Calculated properties

Calculations on Rb2ThB6O12 (R-3) with r²SCAN+rVV10 yield a volume of 13.4 Å³/atom.
Calculations on L12 TaIr3 (Pm-3m) with PBE yield a formation energy of -0.69 eV/atom.
With vdW-DF-cx, we obtain for antifluorite K2PtCl6 (Fm-3m) a volume of 25.7 Å³/atom. Measurements on K2PtCl6 (Fm-3m) find a volume of 25.28 Å³/atom (120 K, diffraction).
With r²SCAN, we obtain for YZr2W3Re3 (P-3m1) a formation energy of -0.21 eV/atom.
Calculations on NaTl2YF6 (Fm-3m) with HSE06 yield a calculated least direct gap of 5.76 eV.
With r²SCAN, we obtain for KPmF4 (P4/mmm) a density of 4.47 g/cm³ and an energy above competing phases of 32 meV/atom.
Calculations on the (0001) surface of Li3LaSb2 (P-3m1) with r²SCAN yield a surface energy of 0.49 J/m2.
With the study of a defect (r²SCAN+rVV10, against HSE06's band edges), we obtain for the point defect H_i in CsS3 (P-1) a defect's formation energy in mid-gap, under the growth that favours it of 1.18 eV.
With HSE06, we obtain for Al2TeSe (P-3m1) a calculated band gap of 1.64 eV.
With PBEsol, we obtain for bismuth oxyfluoride (BiOF) (Fddd) a volume of 15.4 Å³/atom. Experiment gives BiOF (P4/nmm) a volume of 14.66 Å³/atom (diffraction).
Calculations on half-Heusler NbCoSb with r²SCAN yield a net magnetic moment of 0.33 μB/atom.
Calculations on KIr2As2 (I4/mmm) with r²SCAN yield a calculated band gap of 0.00 eV.
Calculations on ZnGaTeI (P-3m1) with r²SCAN+rVV10 yield a density of 5.21 g/cm³, an energy above competing phases of 89 meV/atom and a cohesive energy of 2.57 eV/atom.
With vdW-DF-cx, we obtain for RhTeI (P-3m1) a net magnetic moment of 0.00 μB/atom.
Calculations on GaHf11N12 (Amm2) with r²SCAN yield a density of 11.73 g/cm³, an energy above competing phases of 78 meV/atom, a cohesive energy of 7.18 eV/atom and a states at Fermi level of 0.25 per eV per atom.
With r²SCAN, we obtain for KLiY2O4 (P2/m) a volume of 14.6 Å³/atom.
Calculations on LiCuMgCl4 (Imma) with r²SCAN+rVV10 yield a formation energy of -1.73 eV/atom.
With HSE (25% exact exchange in Si, 33% in Ge), we obtain for silicon grown at 400 °C under a hydrogen partial pressure of 10^−3.5 bar with aluminum and antimony concentrations of 10^18.61 and 10^18.6 cm⁻³ respectively an acceptor level of 0.0413 eV.
With VASP (PBEsol), we obtain for B-doped diamond (C) grown at 1700 °C with a dopant concentration of 10^18.45 cm⁻³ (remark: an upper limit) a log10 of the compensating charge per cm³ of 12.
Calculations on Ca4CdO5 (I4/m) with r²SCAN yield a volume of 13.6 Å³/atom.
Calculations on La2Th4Tc9Os3 (R-3m) with PBE yield a formation energy of -0.10 eV/atom.
Calculations on NpCu4Si2 (Cmmm) with r²SCAN yield a net magnetic moment of 0.00 μB/atom.
With PBE, we obtain for ScNbN2 (P63/mmc) a density of 6.33 g/cm³, an energy above competing phases of -124 meV/atom, a cohesive energy of 7.06 eV/atom and a states at Fermi level of 0.00 per eV per atom.
Calculations on rubidium monoxide (Rb2O) (P-3m1) with HSE06+D3 yield a net magnetic moment of 0.00 μB/atom.